r2SCAN meta-GGA predicts that tetragonal HgCaF4 in P4/mmm, tetragonal has a volume of 14.0 Å³/atom.
DFT (PBEsol) gives rhombohedral Al4InSbAs4 in R3m, rhombohedral a volume of 25.1 Å³/atom.
HSE06 hybrid DFT gives tetragonal PtW in P4/nmm, tetragonal a volume of 15.4 Å³/atom.
PET-OMAD-S (machine-learned potential) predicts that monoclinic Cu3SrBa2O6 in C2/m, monoclinic ((100)-plane biaxial strain: +0.8%) has a volume of 14.3 Å³/atom.
MACE-MPA-0 (machine-learned potential) gives monoclinic ThLaN2I in P2_1/m, monoclinic (at 3 GPa) a volume of 24.5 Å³/atom.
Tersoff (force field) predicts that tetragonal GeSi5 in I-4m2, tetragonal (uniaxial strain ∥ [001]: -1.6%) has a volume of 20.3 Å³/atom.
HSE12s gives monoclinic CuTa5 in C2/m, monoclinic a volume of 17.2 Å³/atom.
r²SCAN+SOC predicts that monoclinic HfMgAsP in P2/m, monoclinic has a volume of 19.6 Å³/atom.
MACE-MPA-0+D3(BJ) (machine-learned potential) predicts that monoclinic Mo2YLaN6 in Pm, monoclinic (uniaxial strain ∥ [001]: -1.2%) has a volume of 15.5 Å³/atom.
r²SCAN+rVV10 gives B2 MnNi (uniaxial strain ∥ [111]: +1.5%) a volume of 12.5 Å³/atom. As measured, unstrained MnNi (Pm-3m) has a volume of 13.23 Å³/atom (diffraction).
SG4 predicts that CaMnRhAs2 in F222 has a volume of 17.0 Å³/atom.
DFT (PBEsol) gives Sc4PSb3 in Cmmm a volume of 22.8 Å³/atom.
r²SCAN+D3(BJ)-ATM gives monoclinic strontium metatantalate in C2/m, monoclinic a volume of 14.6 Å³/atom. Experiment gives SrTa2O6 (Pnma) a volume of 13.12 Å³/atom (diffraction).
DFT (PBEsol) predicts that Ba4PtP in P2/m (+1% biaxial strain in the (010) plane) has a volume of 46.3 Å³/atom.
r²SCAN+D3(BJ) predicts that trigonal Se in P3121 (remark: doubtful: it relaxed to a cell whose proportions differ from the given one's by over 8%) has a volume of 27.1 Å³/atom. In the lab, it shows a volume of 27.10 Å³/atom (diffraction).
r2SCAN meta-GGA gives triclinic GaAlIn4N4Sb2 in P1, triclinic a volume of 18.3 Å³/atom.
HSE06 hybrid DFT predicts that tetragonal InWV2 in P4/mmm, tetragonal has a volume of 15.8 Å³/atom.
HSE12+SOC predicts that moncheite (platinum ditelluride) has a volume of 25.8 Å³/atom. Measurements on it find a volume of 24.43 Å³/atom (diffraction).
OFR2 gives CsNaLiP in R3m a volume of 29.7 Å³/atom.
AM05 gives monoclinic Bi2Sr2S5 in C2/m, monoclinic a volume of 28.7 Å³/atom.
DFT (PBEsol) predicts that orthorhombic ZnNiRuY2 in Imm2, orthorhombic ((001)-plane biaxial strain: +2%) has a volume of 18.9 Å³/atom.
DFT (PBEsol) predicts that tetragonal ZnCd3Mg2S6 in P-4m2, tetragonal has a volume of 23.0 Å³/atom.
PET-MAD-S 1.6 (machine-learned potential) predicts that CsSnH2Br in Cm has a volume of 30.1 Å³/atom.
HSE06 hybrid DFT gives tetragonal Sn7In in I-42m, tetragonal a volume of 27.2 Å³/atom.